Simulation summary

crystal & space group & system & method & remark & result & experiment \\
\hline
AlGa$_{2}$Sb$_{3}$ & P3m1 & neutral interstitial Al (Al$_{i}$), 24-atom cell & rSCAN & - & computed widest gap in the density of states around E$_{F}$ 0.548 eV; computed gap between the highest occupied and lowest unoccupied levels 0.000 eV & - \\
VTiTe$_{4}$ & - & Te-site Sb (Sb$_{Te}$) (next to 1 Ti and 2 V) in a sheet, 1 in 24 & r2SCAN & doubtful: it includes the strain energy of another functional's geometry & ΔE$_{sub}$ 1.16 eV & - \\
BiSnSbTe$_{4}$ & R$\bar{3}$m & 2D form, 2 layers & r2SCAN+rVV10 & - & mean NN distance 3.073 Å; vertical height h between the lowest and highest atoms 25.23 Å; mean interlayer d-spacing 14.01 Å & - \\
NiCu & Pm-3m & - & LDA & - & net spin moment 0.10 μ_B/atom & - \\
TaPb$_{2}$ScO$_{6}$ & Amm2 & Pb-site In (InPb), 1 in 8 & MACE-MPA-0 (machine-learned potential) & - & ΔE$_{sub}$ 0.96 eV & - \\
AgAuHgSiTe4 & I-4 & - & PET-OMAD-S (machine-learned potential) & - & shear modulus (VRH average) 14.14 GPa; VRH Young's modulus 38.70 GPa; maximum phonon frequency at Γ (simulation cell) 329.7 1/cm; mixing energy relative to Ag$_{2}$HgSiTe$_{4}$ and Au$_{2}$HgSiTe$_{4}$ in the I$\bar{4}$2m structure 1.346 meV/atom; Hill-averaged Poisson ratio 0.369; polycrystalline longitudinal sound velocity 3.102 km/s & - \\
WMoAl10 & P312 & neutral W-on-Al antisite (site 5 of 5), 36-atom cell, from the pure elements & PBE & - & formation energy 1.28 eV & - \\
stishovite (SiO$_{2}$) & P4$_{2}$/mnm & - & BKS (force field) & - & cell volume per atom 7.6 Å³ per atom & volume = 7.75 Å³/atom (diffraction) \\